Calculated properties

We ran DFT (LDA) on C5Cl2BrI2N (No. 14) and found that its me* is 0.90 mₑ.
When CdRuNi2C (P4/mmm) (+3% uniaxial strain along [100]) is calculated with DFT-PBEsol, the atomic volume is 12 Å³ per atom.
When CaBi2O6 (No. 162) ((10-10) in-plane biaxial strain of -1%) is calculated with TM, the hole effective mass (harmonic mean over directions) is 3.645 mₑ.
When Cu2ZnI4 (No. 42) is calculated with DFT (r2SCAN), the formation energy per atom is -0.6 eV per atom.
We ran DFT (r2SCAN) on Ga7AlP4As4 (No. 160) and found that its hole effective mass (harmonic mean over directions) is 0.201 mₑ.
When Mg5Y (No. 123) is calculated with PET-MAD-S 1.6 (machine-learned potential), the atomic volume is 24 Å³ per atom.
When BaRhIrSn2 (No. 129) is calculated with DFT-PBEsol, the atomic volume is 23 Å³ per atom.
When Ti2SiGeO8 (No. 119) is calculated with DFT-PBEsol, the lowest optical-branch frequency at the BZ center (negative for an imaginary mode) is 120.5 cm-1, the mean high-frequency relative permittivity is 5.956, the absorption edge at α = 10 μm⁻¹ is 3.142 eV, the reflectivity at 589 nm is 20.82 %, the refractive index n (λ = 589 nm) is 2.679 and the k (589 nm) is 0.000.
We ran DFT (r2SCAN) on post-aragonite CaCO3 (No. 59) and found that its theoretical minimum direct band gap is 5.079 eV.
We ran rMS-RPBEl on Sc2Ni6B (Fm-3m) (remark: doubtful: it includes the strain energy of another functional's geometry) and found that its formation energy per atom is -0.5 eV per atom.
We ran DFT (LDA) on RuSi (P4/nmm) and found that its theoretical band gap is 0.0 eV. Measurements on RuSi (P213) find a band gap of 0.26 eV (electrical transport).
When NbV3Rh12 (No. 229) (keeping the V3SbRh12 lattice) is calculated with DFT (r2SCAN), the density of states within about 0.4 eV of the Fermi energy is 0.668 states/eV per atom.
We ran evGW@r2SCAN on Sc6TeO12 (No. 148) (at 12 GPa) and found that its theoretical minimum direct band gap is 7.182 eV and its median energy of optical excitations is 11.81 eV.
When V2CrRu9 (P4/mmm) is calculated with MACE-MPA-0 (machine-learned potential), the VRH shear modulus G is 122.3 GPa, the E_Hill is 317.7 GPa, the single-crystal elastic constant C11 is 375.5 GPa, the single-crystal elastic constant C12 is 206.8 GPa, the single-crystal elastic constant C13 is 208.2 GPa and the single-crystal elastic constant C33 is 370.0 GPa.
When Nb2Mo5 (No. 12) ((001) in-plane biaxial strain of -3%) is calculated with PET-OMAD-S (machine-learned potential), the atomic volume is 15 Å³ per atom.
When SrCaFeGeO6 (No. 216) (keeping the SrCaFeSnO6 lattice) is calculated with PBEsol+DMFT, the largest paramagnetic-state d-shell local moment at long times is 3.948 μB and the largest instantaneous d-shell moment m_inst is 4.087 μB.